Crystal, Symmetry, System, Method, Remark, Result, experimental value
Ga2NbTi, "Pmmm, no. 47", -, PBEsol, -, mean atomic volume 16 Å3/atom, -
Sn3CdHgSe5, Cm, -, PET-MAD-S 1.6 (machine-learned potential), without LO-TO splitting, highest Γ-point phonon frequency 160 cm⁻¹, -
Ru2TiSr3O9, "Cmmm, no. 65", "under uniaxial strain of +2.25% in the [100] direction, other dimensions fixed", SevenNet-0 (machine-learned potential), -, E_strain 4.693 meV atom⁻¹; applied uniaxial stress (σ > 0 for tension) 5.223 GPa, -
ordered Cd0.5Zn0.5S, "P-4m2, no. 115", -, RPBE, -, mean atomic volume 24 Å3/atom, -
ordered Sn0.5Ge0.25Si0.25O2, "C2/m, no. 12", -, SevenNet-l3i5 (machine-learned potential), -, lowest optical-branch frequency at the BZ center (negative for an imaginary mode) 122.5 cm⁻¹, -
rock-salt CdTe, "Fm-3m, no. 225", -, PBEsol, -, "near-Fermi-level density of states (DOS, window half-width ≈ 0.2 eV) 0.456 states/eV per atom; average Fermi velocity 5.416 10⁵ m/s", -
MoSeTe, "Pm, no. 6", +0.8% biaxial strain parallel to (001), vdW-DF-C09, -, mean atomic volume 23 Å3/atom, -
WS2, "P6_3/mmc, no. 194", +2.4% biaxial strain parallel to (0001), GW (G₀W₀@PBE), -, calculated band gap 1.2 eV, "unstrained WS2 (P63/mmc): band gap = 1.35 eV (indirect, bulk)"
Nowotny–Juza ZnLiP, -, "under uniaxial strain of +1% in the [001] direction, other dimensions fixed", HSE06@PBE, -, "calculated direct gap E_g,dir 2.590 eV", -
zinc-blende AlP, F-43m, -, PBE+D3(BJ), -, "calculated direct gap E_g,dir 3.353 eV", "smallest direct gap = 3.6 eV (cubic, 4.2 K, at Γ point)"
Ta2Co3Si4, "P-3m1, no. 164", -, MACE-MPA-0 (machine-learned potential), -, mean atomic volume 14 Å3/atom, -
SiO2, "Fddd, no. 70", +0.5% biaxial strain parallel to (001), PBEsol, -, mean atomic volume 14 Å3/atom, unstrained SiO2 (P3221): volume = 12.55 Å³/atom (diffraction)